With GGA-PBEsol, we obtain for RuBi2 [C2/m] a D(E) averaged from about 0.2 eV below to about 0.2 eV above EF of 0.643 states/eV per atom, a G_VRH of 14.11 GPa, an isotropic Young's modulus in the Voigt–Reuss–Hill (VRH) scheme of 38.87 GPa, a Hill-averaged Poisson ratio of 0.378, an aggregate compressional wave velocity VP of 2.482 km/s and a shear sound speed (polycrystalline) of 1.101 km/s.

With G0W0+BSE, we obtain for CaSrTi2O6 [I-42m] (under 4 GPa) a binding energy of the lowest Q = 0 exciton of 0.490 eV and a real part of the complex refractive index at 589 nm with excitonic effects of 2.381.

With GGA-PBEsol, we obtain for HgTa2O6 [P42/mnm] (remark: without LO-TO splitting) a highest Γ-point phonon frequency of 892 cm⁻¹.

Calculations on Mo3CoPt2Ni2 [Pmmm] with GGA-PBEsol yield a density ρ of 13.37 g/cm3, a mean nearest-neighbor separation of 2.596 angstrom, a unit-cell edge length a of 3.748 angstrom, a lattice parameter b of 3.885 angstrom, a lattice parameter c of 7.284 angstrom and a mean bond length between the Mo site and its 12 nearest neighbours of 2.666 angstrom.

Calculations on barium manganese tungstate [C2/m] (same cell size and shape as Sr2MnWO6) with GGA-PBEsol yield a D(E) averaged from about 0.4 eV below to about 0.4 eV above EF of 0.267 states/eV per atom, a spin polarisation of the electronic states near the Fermi level of 15.92 % and a maximum spin magnetic moment on a single atom of 3.620 μ_B. When unstrained Ba2MnWO6 (cubic double perovskite, Fm-3m) is measured, the ordered moment is 4.5 μB (for Mn, 2 K, neutron powder diffraction).

With optB88-vdW, we obtain for SiSb4Te7 [P-3m1] an E_f of -0.08 eV atom⁻¹.

Calculations on Zn2SnSiO6 [R3] with DFT-LDA (remark: doubtful: it includes the strain energy of another functional's geometry) yield an E_f of -2.13 eV atom⁻¹.

With HSE, we obtain for TiCoNiZn [F-43m] (remark: without LO-TO splitting) a highest Γ-point phonon frequency of 267 cm⁻¹.

Calculations on Zn2CdTe3 [Cmc21] with r²SCAN yield a lowest zone-centre optic mode frequency (negative when imaginary) of 36.34 cm⁻¹.

Calculations on LaScAl2O6 [P-3m1] (+1.5% axial strain along [11-20] at fixed cross-section) with G0W0+BSE yield an optical reflectivity at a wavelength of 589 nm of 11.97 % and a real refractive index (589 nm) of 2.058.

With HSE, we obtain for Ni2MoTe6 [C2/m] (remark: not the ground state; doubtful: it includes the strain energy of another functional's geometry) an E_f of -0.20 eV atom⁻¹.

With r²SCAN, we obtain for HfZrGe2O8 [C2/m] a bulk modulus B of 235 GPa.

With HSE, we obtain for MgSbTe2I [C2/m] an average first-shell bond length around the Te site of 3.021 angstrom.

Calculations on TiPd2Ag4 [C2/m] (+0.5% uniaxial strain along [010]) with EAM (force field) (remark: doubtful: it relaxed to a cell whose proportions differ from the given one's by over 8%) yield a strain energy Es of 0.065 meV per atom and a uniaxial normal stress (compression negative) of 0.254 GPa.

With HSE06+D3(BJ), we obtain for C4H4TlI3N2 [P-1] a calculated lowest direct bandgap of 2.890 eV and a reciprocal of the direction-averaged inverse hole effective mass of 2.629 m_e.

With evGW0@r2SCAN, we obtain for Mg2SnCdSe4 [C2/m] (+1.5% biaxial strain in the (010) plane) a calculated band gap of 0.94 eV.

With r²SCAN, we obtain for Ge6Si5C5 [Cm] (under 6 GPa) a volume of 14.0 Å^3/atom.

With DD-r2SCANH, we obtain for CsK3S2 [P-4m2] a calculated band gap of 4.11 eV.

With r²SCAN, we obtain for sodium trichloride [R-3m] (+0.5% uniaxial deformation along [1-100]) (remark: doubtful: the cells may differ in a second way, such as a distortion that only some of them made, so their differences needn't come from the stated change) a CBM effective mass of 0.70 m_e.

Calculations on In3AlP2Sb2 [Amm2] with SCAN (remark: doubtful: the gap is so narrow that the bands may be inverted) yield a CBM effective mass of 0.04 m_e.

With optB86b-vdW, we obtain for InCdTiCl6 [P312] a maximum spin magnetic moment on a single atom of 0.841 μ_B.

With DFT-LDA, we obtain for C8H6BrN3O2 [P-1] (-1.2% biaxial strain in the (001) plane) a calculated band gap of 2.83 eV.

Calculations on InYO2 [Cccm] with GGA-PBEsol yield an E_f of -1.99 eV atom⁻¹.

Calculations on Cs2H2Te [C2/c] with HSE (remark: doubtful) yield a reciprocal of the direction-averaged inverse hole effective mass of 2.326 m_e.

With r²SCAN, we obtain for V3Co4Ge2Si2 [Immm] a θD from the mean sound velocity of 530.0 K.

Calculations on K2AgAuS2 [P-6m2] (P-6m2 order with 50% unlike pairs) with HSE (remark: doubtful: it includes the strain energy of another functional's geometry) yield a ΔE relative to the P-6m2 ordered structure (0% unlike pairs) of -0.742 meV per atom.

With GGA-PBEsol, we obtain for ZnAlAsSe [R3m] an E_f of -0.55 eV atom⁻¹.

Calculations on FePd4Co4 [C2/m] with PET-OMat-S (machine-learned potential) yield an E_f of 0.03 eV atom⁻¹.

With PET-OMAD-S (machine-learned potential), we obtain for Ca4ZnCu5Sn2 [Amm2] a volume of 18.8 Å^3/atom.

Calculations on Y2Au4In3 [P-3m1] (same cell size and shape as Y2Ni4In3) with GGA-PBEsol yield a D(E) averaged from about 0.2 eV below to about 0.2 eV above EF of 0.317 states/eV per atom.

Calculations on FeIrMnGa [F-43m] with HSE yield a net magnetization of 1.98 Bohr magnetons per atom.

With SevenNet-l3i5 (machine-learned potential), we obtain for Ni7Ge [P-6m2] (+3.6% isotropic strain within the (0001) plane) a strain energy Es of 28.06 meV per atom and a mean in-plane stress σ∥ (positive = tensile) of 10.39 GPa.